Al2In6P5As3 in P1, #1, neutral V_In center (site 2 of 6), 32-atom cell
functional: LDA
remark: doubtful
net spin magnetic moment per cell: 1.05 μ_B

Co3Ta in I4/mmm, #139, W_Ta center, 1 in 8
functional: r²SCAN
a-axis lattice constant: 3.614 Å
unit-cell parameter c: 7.357 Å
average distance from the impurity site to the 12 nearest atoms: 2.540 Å
volumetric strain based on volume per atom: -0.706 %

Zn2HgO3 in Fdd2, #43
functional: HSE06
remark: doubtful
theoretical largest energy gap near the Fermi level: 0.927 eV

IrMo3 in Pm-3n, #223, Cd_Ir center, 1 in 8
functional: r²SCAN
a-axis lattice constant: 4.980 Å
average distance from the impurity site to the 12 nearest atoms: 2.817 Å
volumetric strain based on volume per atom: 0.756 %

CdZn4S5 in Cm
functional: HSE06
theoretical largest energy gap near the Fermi level: 2.970 eV
theoretical energy separation between the highest filled and lowest empty states: 2.970 eV
measured: CdZn4S5 (alloy, F-43m): band gap 3.25 eV (film, 190 nm, optical absorption)

Pb4GeTe5 (100) surface in I4, #79, 15.0 Å film
functional: r2SCAN+rVV10
surface energy per unit area: 0.4 J m⁻²

Sn3TiSSe7 in Pm, #6, Te_Se center (site 3 of 7), 1 in 14
functional: r2SCAN+D3(BJ)
a-axis lattice constant: 6.570 Å
cell length b: 3.759 Å
unit-cell parameter c: 12.36 Å
average distance from the impurity site to the 3 nearest atoms: 2.879 Å
volumetric strain based on volume per atom: 1.828 %

Ba3Au in R-3m
functional: PBEsol
formation enthalpy: -0.3 eV per atom

K2FrAs (110) surface in Fm-3m, #225, 8.8 Å film
functional: HSE06
theoretical Eg^dir: 0.290 eV

CuAg3Au12 in P4/mmm, #123, neutral V_Au center (site 3 of 5), 32-atom cell, from the pure elements
functional: SOGGA11
remark: doubtful: it includes the strain energy of another functional's geometry
defect formation energy: 0.7 eV

Pd2Pt3Fe5 (110) surface in P4/mmm, #123, 7.6 Å film
functional: PBEsol
N(E) within ~0.2 eV of EF: 1.046 states/eV per atom
spin polarization ratio near the Fermi energy: -56.67 %
highest spin magnetic moment among all atomic sites: 3.158 μ_B

ordered Cd0.25Hg0.75S in Pm-3m, #221
functional: mTASK
N(E) within ~0.4 eV of EF: 0.275 states/eV per atom

Li2Rb2STe in P4mm, #99
functional: r²SCAN
Hill shear modulus: 12.95 GPa
Hill Young's modulus EH: 32.67 GPa
stiffness matrix element C11: 43.46 GPa
stiffness matrix element C12: 10.37 GPa
stiffness matrix element C13: 15.24 GPa
stiffness matrix element C33: 36.59 GPa

c-Zr3N4 in I-43d, In substituting for Zr, 1 in 12
functional: r2SCAN+SOC
ΔE_sub: 6.1 eV

Ge6SSe3Te2 in P3m1, #156, neutral V_Te center (site 2 of 2), 36-atom cell, from the pure elements
functional: r²SCAN
defect formation energy: 2.3 eV

HfYB4 in P-3m1, #164, Zr_Hf center, 1 in 9
functional: PBEsol
ΔE_sub: 0.1 eV